HSEsol run on copper(I) thiocyanate (CuSCN) (space group #61) finished: length of lattice vector a = 6.592 angstrom, cell length b = 10.923 angstrom, lattice parameter c = 7.181 angstrom; vs observed: a = 6.662, b = 10.994, c = 7.224 Å (diffraction, on the paper's own axes)